First-principles data

Hf₇O₁₀F₈ in P2₁/m was studied in hybrid DFT (HSE06), where its theoretical E_g (direct) equals 5.93 eV, its theoretical SOC-corrected band gap equals 5.80 eV, its crystal density equals 7.68 g cm⁻³ and its decomposition energy (negative if stable) equals 36 meV/atom. Within hybrid DFT (HSE06), wadeite-type K₂TiSi₃O₉ is found to have a theoretical E_g (direct) of 5.20 eV, a crystal density of 2.95 g cm⁻³ and a decomposition energy (negative if stable) of -21 meV/atom. K4TiO4 in P-43m was studied in hybrid DFT (HSE06), where its theoretical E_g (direct) equals 5.20 eV, its crystal density equals 2.66 g cm⁻³ and its decomposition energy (negative if stable) equals 209 meV/atom. GeRuTe in P2₁/c was studied in hybrid DFT (HSE06), where its theoretical E_g (direct) equals 1.00 eV. In the lab, TiSn2O4 (P42/mbc) shows an optical gap of 1.5 eV (roughly, the onset of the photovoltage, at an unstated temperature, by surface photovoltage spectroscopy, on a powder). Within hybrid DFT (HSE06), TiSn₂O₄ in P4₂/mbc is found to have a theoretical E_g (direct) of 1.99 eV. Within hybrid DFT (HSE06), RbPN₂ in Cmce is found to have a theoretical E_g (direct) of 4.62 eV. Within r2SCAN+rVV10, In₂AsSeI in P3m1 is found to have a theoretical E_g (direct) of 0.08 eV. Within hybrid DFT (HSE06), LiCl₃·2H₂O in P2/m is found to have a theoretical E_g (direct) of 3.85 eV. Within hybrid DFT (HSE06), Cs₂SrI₄ in I4/mmm is found to have a theoretical E_g (direct) of 4.10 eV. CaPb₂I₆ in P3̄1m was studied in hybrid DFT (HSE06), where its theoretical E_g (direct) equals 3.41 eV. Within hybrid DFT (HSE06), Tl₃SCl in C2/m is found to have a theoretical E_g (direct) of 1.57 eV. Within hybrid DFT (HSE06), Tl₃InCl₄ in Pmmn is found to have a theoretical E_g (direct) of 2.57 eV.